DFT results

We ran DFT-PBEsol on ordered Sc0.5In0.5N in P-3m1 and found that its ΔE_f is -0.96 eV per atom.
When Fe1 Ga1 La2 O6 in R-3 is calculated with DFT-r2SCAN (remark: not the ground state; without LO-TO splitting), the highest Γ-point phonon frequency is 702 cm⁻¹.
We ran DFT-r2SCAN on Ba2 Br2 O2 Zn1 in C2/m and found that its ΔE_f is -2.46 eV per atom.
We ran DFT-r2SCAN on Au2 Cu2 Sc1 Sn1 in Imm2 and found that its mass per unit volume is 11.04 g/cm3, its average nearest-neighbor distance is 2.668 Å, its cell parameter a is 5.155 Å, its lattice parameter b is 5.703 Å, its c lattice constant is 7.003 Å and its average distance d_avg from Cu to the 6 nearest atoms is 2.592 Å.
In the lab, unstrained Sr2Si (Pnma) shows a volume of 33.35 Å³/atom (diffraction). We ran vdW-DF-cx on antifluorite Sr2Si (+1.6% biaxial strain in the (001) plane) and found that its volume is 37.0 A^3/atom.
When PdAl2 in Fm-3m is calculated with MEAM (force field), the volume is 15.7 A^3/atom.
We ran DFT-r2SCAN on Ni1 Pt1 Sb2 in P-3m1 and found that its lowest zone-centre optic mode frequency (negative when imaginary) is 79.47 cm⁻¹.
We ran DFT-HSE06 on Ga7 N1 P3 Sb3 in R3m (on the lattice of Ga7NP3As3) and found that its calculated bandgap is 0.00 eV.